Calculated properties

[HSE06] zinc metastannate in C2, No. 5: theoretical band gap Eg = 2.18 eV [measured: ZnSnO3 (R-3): band gap 3.7 eV (powder, optical absorption)]
[r2SCAN+D3(BJ)-ATM] AlIn₅As₆ in P31m, No. 157, V_As× defect (site 3 of 3), cell size N_atoms = 36 (remark: doubtful): net spin magnetic moment per cell = 0.250 μB, largest single-site spin moment (m_max) = 0.020 μB
[mBEEF] SnYMg₂N in P4/mmm, No. 123: density of states within about 0.4 eV of the Fermi energy = 0.084 states/eV per atom
[r2SCAN] VAu6Ag in P4/mmm, neutral Au-on-V antisite, 32-atom cell: average displacement of first-nearest-neighbor atoms away from the defect site = 0.033 Å, greatest distance moved by any host atom = 0.037 Å
[v2-sregTM] high-pressure clinoenstatite (MgSiO3) in C2/c, C substituting for O (4-fold site), 4.17% C: net spin magnetic moment per cell = 2.034 μB, largest single-site spin moment (m_max) = 0.796 μB
[MVS] Ca5AuZn4 in P4/mmm: density of states within about 0.4 eV of the Fermi energy = 0.595 states/eV per atom
[SevenNet-0 (machine-learned potential)] SnPbMgSe₃ in P3m1, No. 156, (11-20)-oriented surface, thickness t = 8.3 Å: surface energy σ = 0.19 J/m²
[HSE06] Al₂InY in P4/mmm, No. 123: cell volume per atom = 20.9 A^3/atom
[BEEF-vdW] Ga₃Zn₄Ba₂Si in P-4m2, No. 115, V_Zn× defect (site 3 of 3), cell size N_atoms = 30: density of states within about 0.4 eV of the Fermi energy = 0.482 states/eV per atom
[PBEsol] VCr3Fe10 in Amm2: magnetization M = 1.38 μ_B/atom
[HISS] AgMgCl₃ in R-3, No. 148, (11-20)-oriented surface, thickness t = 13.0 Å: theoretical direct gap Eg,dir = 5.067 eV
[r2SCAN] fcc Fe in Fm-3m, Au substituting for Fe, 1 in 27: density of states within about 0.4 eV of the Fermi energy = 0.866 states/eV per atom, degree of spin polarisation around EF = -69.23 %, net spin magnetic moment per cell = 74.21 μB, largest single-site spin moment (m_max) = 2.963 μB
[r2SCAN] cubic aluminum antimonide, Fe_Al defect, 1 of 27 replaced (remark: doubtful): substitution energy = 1.85 eV
[HSE06] Sr₂Ba₂LiB₃N₆ in Fmmm, No. 69: calculated density = 4.280 g/cm^3, average nearest-neighbor distance = 1.828 Å, unit-cell edge length a = 7.618 Å, cell length b = 10.49 Å, cell parameter along the c axis = 11.13 Å, average distance from Sr to its 6 nearest neighbors = 2.684 Å
[MACE-MPA-0 (machine-learned potential)] Ni₂PdPt₂Fe₂ in C2/m, No. 12: formation energy from the elements = -0.12 eV per atom
[mBEEF] RuZrHfSi₂ in C2/m, No. 12 (remark: doubtful: it includes the strain energy of another functional's geometry): formation energy from the elements = -0.91 eV per atom
[MACE-MPA-0 (machine-learned potential)] Al₄Ca₅ in C2/m, No. 12, V_Al× defect (next to 1 Al), 36-atom supercell, Al-rich conditions: defect formation enthalpy ΔHf = 0.84 eV
[PBEsol+SOC] titanium trichloride, freestanding sheet: magnetization M = 0.25 μ_B/atom
[HSE12s] Y2Pd6B in R-3m, (0001) surface, 18.5 Å film: theoretical band gap Eg = 0.00 eV
[MACE-MPA-0 (machine-learned potential)] perovskite VScO₃, (001)-oriented surface, thickness t = 5.0 Å: surface energy σ = 1.45 J/m²
[r2SCAN] Ni₄MnSi₂Ge₄ in I-42m, No. 121: theoretical band gap Eg = 0.00 eV
[r2SCAN] IrCa₄O₆ in R-3c, No. 167, Rh_Ir defect, 1 of 4 replaced: substitution energy = -0.47 eV
[PBEsol] Nb₃Ta₅C₈ in R-3m, No. 166, Hf_Nb defect (site 2 of 2), 11.1% Hf-doped: density of states within about 0.4 eV of the Fermi energy = 0.322 states/eV per atom
[TASK] AlCo₂Fe₂ in R-3m, No. 166: density of states within about 0.2 eV of the Fermi energy = 0.364 states/eV per atom, degree of spin polarisation around EF = -23.61 %, largest single-site spin moment (m_max) = 2.829 μB
[r2SCAN] In2GaAs2Sb in I-4m2, (100) surface, 6.4 Å film: ionisation energy = 4.77 eV
[HSE06] K3Na3Bi2 in P3m1, Rb substituting for K (next to 4 Bi, 1 K and 6 Na), 1 in 12: unit-cell edge length a = 5.673 Å, cell parameter along the c axis = 10.90 Å, mean dopant–neighbour distance over the 11 closest atoms = 3.737 Å, lattice volume change on a per-atom basis = 0.841 %
[r2SCAN] BiSnBa₂O₆ in Fm-3m, No. 225, Zr_Sn defect, 1 of 4 replaced: substitution energy = -5.15 eV
[rVV10] Hf3S2SeTe3 in P31m, neutral Se-on-Te antisite, 27-atom cell, from the pure elements: defect formation enthalpy ΔHf = -0.77 eV
[r2SCAN] LuLiRb₂Cl₆ in Fm-3m, No. 225, V_Li× defect, cell size N_atoms = 40: largest single-site spin moment (m_max) = 0.078 μB
[HSE06] Cu₃Au₅ in P4/mmm, No. 123, (110)-oriented surface, thickness t = 4.0 Å (remark: doubtful: it includes the strain energy of another functional's geometry): surface energy σ = 1.11 J/m²
[rVV10] FeNbS₅ in P2₁/m, No. 11, freestanding sheet, 2 monolayers: workfunction = 4.97 eV
[LDA] ScKSe₂ in R-3m, No. 166, (11-20)-oriented surface, thickness t = 3.9 Å: ionisation energy = 5.37 eV